Simulation summary

Cu1 La2 Si3 (space group No. 187); r2SCAN; V/N 21 Å3/atom
In1 P1 Rh1 (space group No. 216); r2SCAN; V/N 18 Å3/atom
Sc₆Zr₂C₆NH (space group No. 225); PBEsol; V/N 12 Å3/atom
Ba3NiC6 (space group P63/m); r2SCAN; V/N 23 Å3/atom
LiAgCu2O4 (space group C2/m); r2SCAN+U; V/N 11 Å3/atom
As2 S3 (space group No. 31); r2SCAN+rVV10; V/N 26 Å3/atom [measured: As2 S3 (P21/c): volume = 23.38 Å³/atom (diffraction)]
Cu2 Li1 Pt2 (space group No. 166); r2SCAN; V/N 13 Å3/atom
B3 Be3 Li4 (space group No. 229); r2SCAN; V/N 9 Å3/atom